When tephroite (Mn2SiO4) is calculated with r2SCAN, for its lowest face, the surface energy is 0.77 J/m² and the ionisation energy of the face is 4.16 eV.
When HfZr5C6 [C2/m] (temperature: 1600) is calculated with PET-MAD, by classical dynamics, the mean linear thermal expansion from 300 K to 1600 K in dynamics under a universal potential is 7.1 10⁻⁶/K.
We ran DFT (r2SCAN) on Ti6MnRu5 [Immm] and found that its volume is 14 Å³/atom.
We ran hybrid DFT (HSE06) on defect chalcopyrite ZnGa2Se4 [I-4] and found that its calculated least direct gap is 2.56 eV and its calculated band gap with spin-orbit coupling is 2.41 eV. Experimentally, ZnGa2Se4 (I-4) has a band gap of 2.2 eV (defect chalcopyrite, 298 K, approximate) and a band gap of 2.47 eV (powder, 295 K, diffuse reflectance).
We ran DFT (r2SCAN) on V3Si2O8(111) [Cmce] and found that its surface energy is 1.6 J/m2.
We ran r2SCAN+rVV10 on NaClO4·2H2O [P-1] and found that its magnetic moment is 0.0 μB/atom.
We ran DFT (LDA) on the (101) surface of Ni3B [Pnma] (no spin) and found that its surface energy is 2.8 J/m2.
When La5Sb4S [R-3m] is calculated with r2SCAN+rVV10, the bulk modulus is 61 GPa.
When Mg3ZnS4(110) [P-43m] is calculated with DFT (r2SCAN) (remark: from the mean of two faces 0.3 eV apart), the semilocal ionisation energy is 6.71 eV and the semilocal electron affinity is 3.13 eV.
We ran RPBE on Ti5Al11(114) [P4mm] and found that its adsorption energy of N by RPBE is -1.78 eV.
When CdZn2O3 [Cc] is calculated with r2SCAN+rVV10, the density is 6.21 g/cm³, the energy above competing phases is 57 meV/atom and the cohesive energy is 3.70 eV/atom.
We ran r2SCAN+rVV10 on Na6GaAs3 [P21/c] and found that its density is 3.15 g/cm³, its energy above competing phases is 50 meV/atom and its cohesive energy is 2.43 eV/atom.
When GdBiTe3 [R3m] is calculated with hybrid DFT (HSE06), the calculated least direct gap is 1.42 eV.
We ran DFT (r2SCAN) on Fe5Ir3 [Cmmm] and found that its elongation of the equilibrium shape is 1, its flatness of the equilibrium shape is 1.02, its mean surface energy of the equilibrium shape is 2.56 J/m², its formation energy of a 5 nm particle is 0.092 eV per atom and its sphericity of the equilibrium shape is 0.96.
When the (11-20) surface of Ti3Ni4Ga2 [P-3m1] (no spin) is calculated with DFT (r2SCAN), the surface energy is 2.0 J/m2.
When V2RuPt [Cmmm] is calculated with DFT (r2SCAN), the density is 11.98 g/cm³, the energy above competing phases is 41 meV/atom, the cohesive energy is 5.79 eV/atom and the states at Fermi level is 0.57 per eV per atom.
We ran r2SCAN+rVV10 on Au2BiSb3 [R-3] and found that its magnetic moment is 0.0 μB/atom.
We ran r2SCAN+rVV10 on Ag16Zn8Sn7VTe8S24(001) [Cm] and found that its surface energy is 0.7 J/m2.
We ran hybrid DFT (HSE06) on La7YSc8O24 [Cm] and found that its formation energy is -3.7 eV/atom.
We ran the study of adsorption in BEEF-vdW (on RPBE's structures) on the (010) surface of HfTi5N5 [C2/m] and found that its spread of the adsorption energy of H over BEEF-vdW's ensemble is 0.13 eV.
We ran DFT (r2SCAN) on a Be interstitial in HfTiC2 [R-3m] and found that its binding energy of one added Be atom is -1.61 eV, its volume that one added Be atom takes up is 7.8 Å³ and its change of the cell's net moment with one Be atom added is 0.00 μB.
We ran DFT (r2SCAN) on the (010) surface of TiNb5C5 [C2/m] and found that its adsorption energy of H by r2SCAN is -0.80 eV, its adsorption energy of Cl by r2SCAN is -2.24 eV and its adsorption energy of H less that of Cl by r2SCAN is 1.44 eV.
When K2Ni3F8 [R-3m] is calculated with r2SCAN+U, the volume is 15 Å³/atom.
When As as a dilute alloying solute in Ti2GeSi [P21/m] is calculated with DFT (r2SCAN), the heat of solution of As is -0.16 eV, the heat of solution of As at saturation is 0.64 eV and the change of volume by one atom of As is 0.1 Å³.
We ran DFT (r2SCAN) on Cd2ZnTe2Se [Imm2] and found that its electronic permittivity by r2SCAN is 7.42.
When K3AgSn3Se8 [P4/nbm] is calculated with DFT (r2SCAN), the magnetic moment is 0.0 μB/atom.
We ran r2SCAN, against HSE06's band edges on an O self-interstitial in In3Ga5O12 [Ia-3d] and found that its defect's donor level, below the conduction-band bottom is 2.28 eV, its defect's acceptor level, above the valence-band top is 3.08 eV and its defect's deepest level, from the nearer band edge is 1.11 eV.
We ran DFT (r2SCAN) on Ca2Pt2Ga(11-1) [C2/c] and found that its work function is 3.1 eV.
We ran DFT (r2SCAN) on LiMg3Pt4 [P4/mmm] and found that its magnetic moment is 0.0 μB/atom.
We ran DFT (r2SCAN) on ErTa3C4 [Cmmm] and found that its shear modulus is 210 GPa and its Young's modulus is 506 GPa.
When Li7Pd5 [C2/m] is calculated with DFT (r2SCAN), the bulk modulus is 63 GPa.
We ran r2SCAN+rVV10 on Pt4Sn5 [P63/mmc] and found that its magnetic moment is 0.0 μB/atom.